Task: estimate the DFT-r2SCAN result for Pt<sub>2</sub>Ni<sub>8</sub>Ga [C2/m, no. 12].
Answer: atomic volume 12 A^3/atom

Task: estimate the DFT-r2SCAN result for Zr<sub>4</sub>SeS<sub>7</sub> [R3m, no. 160].
Answer: atomic volume 24 A^3/atom

Q: What does DFT-r2SCAN give for ZnSnO<sub>3</sub> [R-3c, no. 167]?
A: The atomic volume is 11 A^3/atom.

Task: estimate the rVV10 result for CoMgIn<sub>3</sub> [Pm-3m, no. 221].
Answer: atomic volume 25 A^3/atom

Task: estimate the rev-vdW-DF2 result for In<sub>2</sub>Sb<sub>2</sub>S<sub>3</sub>Te<sub>3</sub> [Pm, no. 6].
Answer: atomic volume 28 A^3/atom

Task: estimate the r²SCAN+rVV10 result for V<sub>5</sub>Cr [Cmmm, no. 65].
Answer: atomic volume 13 A^3/atom

Task: estimate the DFT-r2SCAN result for Hf<sub>4</sub>SiP [P4/mcc, no. 124].
Answer: atomic volume 18 A^3/atom

Task: estimate the DFT-r2SCAN result for monoclinic Ga2SeSTe [Cc, no. 9].
Answer: atomic volume 27 A^3/atom

Task: estimate the rVV10 result for ZrTe3 [P21/m].
Answer: atomic volume 31 A^3/atom
In experiments on ZrTe3 (P21/m), the volume is 28.95 Å³/atom (293 K, diffraction).

Q: What does DFT (LDA) give for zinc-blende BeO?
A: The atomic volume is 7 A^3/atom.
In experiments on BeO (P63mc), the volume is 6.90 Å³/atom (diffraction).

Q: What does DFT-r2SCAN give for RbLaS2 [R-3m]?
A: The atomic volume is 31 A^3/atom.
Experimentally, it has a volume of 30.54 Å³/atom (293 K, diffraction).

Task: estimate the DFT-PBEsol result for Cu<sub>2</sub>P [Fm-3m, no. 225].
Answer: atomic volume 13 A^3/atom

Q: What does DFT-r2SCAN give for HfV<sub>8</sub>MoW<sub>2</sub> [P3m1, no. 156]?
A: The atomic volume is 15 A^3/atom.

Task: estimate the r²SCAN+rVV10 result for MgTi4N5 [Immm].
Answer: atomic volume 9 A^3/atom

Task: estimate the PET-OMat-S (machine-learned potential) result for Sc5Bi4Te [I4/mmm].
Answer: atomic volume 27 A^3/atom

Task: estimate the DFT-r2SCAN result for Sn<sub>2</sub>Pb<sub>3</sub>Se<sub>5</sub>S [C2/m, no. 12].
Answer: atomic volume 29 A^3/atom

Q: What does MACE-MPA-0 (machine-learned potential) give for Cd<sub>4</sub>MnS<sub>4</sub>Se [I-4, no. 82]?
A: The atomic volume is 26 A^3/atom.

Q: What does PET-OMAD-S (machine-learned potential) give for AlB2-type WB<sub>2</sub>?
A: The atomic volume is 9 A^3/atom.
In experiments on it, the volume is 8.03 Å³/atom (diffraction).

Task: estimate the DFT-HSE06 result for Zn<sub>2</sub>ZrTi<sub>2</sub>SnO<sub>10</sub> [Cm, no. 8].
Answer: atomic volume 12 A^3/atom

Q: What does vdW-DF-cx give for KTaO3 [Pm-3m]?
A: The atomic volume is 13 A^3/atom.
As measured, it has a volume of 12.69 Å³/atom (298 K, diffraction).

Q: What does SevenNet-l3i5 (machine-learned potential) give for RbSbF<sub>3</sub>Br [P-1, no. 2]?
A: The atomic volume is 24 A^3/atom.
In the lab, it shows a volume of 22.29 Å³/atom (diffraction).

Task: estimate the DFT-PBEsol result for NbPd5Ag2 [Fmmm].
Answer: atomic volume 15 A^3/atom

Task: estimate the DFT-PBEsol result for SnPb<sub>2</sub>Ge<sub>2</sub>Si [Cm, no. 8].
Answer: atomic volume 29 A^3/atom

Task: estimate the PET-OMAD-S (machine-learned potential) result for Ag<sub>2</sub>Au<sub>6</sub>Sn [Immm, no. 71].
Answer: atomic volume 18 A^3/atom

Q: What does DFT-PBEsol give for ScURe<sub>4</sub> [P6<sub>3</sub>mc, no. 186]?
A: The atomic volume is 17 A^3/atom.

Q: What does rev-vdW-DF2 give for ScGeBiTe<sub>4</sub> [R3m, no. 160]?
A: The atomic volume is 31 A^3/atom.

Task: estimate the DFT-r2SCAN result for BaIn<sub>2</sub>O<sub>4</sub> [Fd-3m, no. 227].
Answer: atomic volume 16 A^3/atom
Experimentally, BaIn2O4 (P21/c) has a volume of 14.68 Å³/atom (diffraction).

Q: What does DFT-PBEsol give for ZrSe<sub>2</sub> [Pca2<sub>1</sub>, no. 29]?
A: The atomic volume is 22 A^3/atom.

Q: What does DFT-PBEsol give for RaI<sub>2</sub>Br<sub>2</sub> [P1, no. 1]?
A: The atomic volume is 39 A^3/atom.

Q: What does B1WC give for Al<sub>2</sub>S<sub>2</sub>Te [I4<sub>1</sub>md, no. 109]?
A: The atomic volume is 25 A^3/atom.

Q: What does DFT-PBEsol give for Ba<sub>2</sub>LaNbO<sub>6</sub> [C2/m, no. 12]?
A: The atomic volume is 16 A^3/atom.
In the lab, it shows a volume of 15.61 Å³/atom (300 K, diffraction).

Task: estimate the DFT-PBEsol result for Ti2Se3 [R-3c].
Answer: atomic volume 20 A^3/atom